Simulation summary

We ran PBEsol on MoCo8 (space group I4/mmm) (remark: without LO-TO splitting) and found that its highest zone-center phonon is 286 cm⁻¹.
Experiment gives MoTe2 (P63/mmc) a highest zone-centre phonon of 290 cm⁻¹ (micro-Raman). When 2H-MoTe2 (space group P6_3/mmc) is calculated with rev-vdW-DF2 (remark: without LO-TO splitting), the highest zone-center phonon is 284 cm⁻¹.
We ran r²SCAN on Ag3HfF7 (space group Cm) (remark: without LO-TO splitting) and found that its highest zone-center phonon is 555 cm⁻¹.
When LiMnSb (space group P4/nmm) is calculated with r²SCAN (remark: not the ground state; doubtful; without LO-TO splitting), the highest zone-center phonon is 304 cm⁻¹.
We ran vdW-DF-cx on CCl4 (space group I-42m) (remark: without LO-TO splitting) and found that its highest zone-center phonon is 691 cm⁻¹.
When BeCuSn2As4 (space group I-42m) is calculated with MACE-MPA-0 (machine-learned potential) (remark: without LO-TO splitting), the highest zone-center phonon is 467 cm⁻¹.
As measured, BeO (P63mc) has a highest zone-centre phonon of 1097 cm⁻¹ (bromellite, Raman). When bromellite (BeO) is calculated with r²SCAN (remark: without LO-TO splitting), the highest zone-center phonon is 890 cm⁻¹.
We ran PET-OMAD-S (machine-learned potential) on Sc2ZnGa (space group P4/mmm) (remark: without LO-TO splitting) and found that its highest zone-center phonon is 274 cm⁻¹.